First-principles data

GGA-PBE predicts that ScNbSn2 (Pmn21) has a cell volume per atom of 22.0 Å³/atom.
GGA-PBEsol predicts that Al1 Sb3 Sc2 (P-6m2) has a cell volume per atom of 24.5 Å³/atom.
SevenNet-0 (machine-learned potential) gives Mo2 Ru3 (P-3m1) (pressurized to 2.5 GPa) a cell volume per atom of 14.7 Å³/atom.
PET-MAD-S 1.6 (machine-learned potential) predicts that Ag1 Au1 Pd6 Sn4 (P-3m1) has a cell volume per atom of 17.4 Å³/atom.
SCAN predicts that W (Im-3m) has a cell volume per atom of 15.5 Å³/atom. As measured, W (Im-3m) has a volume of 15.85 Å³/atom (diffraction).
vdW-DF-C09 gives ordered Sn0.5Ge0.5O (P4/nmm) a cell volume per atom of 15.8 Å³/atom.
SCAN gives wurtzite AlAs (P63mc) a cell volume per atom of 22.8 Å³/atom. In experiments on AlAs (F-43m), the volume is 22.67 Å³/atom (diffraction).
GGA-PBE predicts that La2PbSnO6 (R-3) has a cell volume per atom of 16.6 Å³/atom.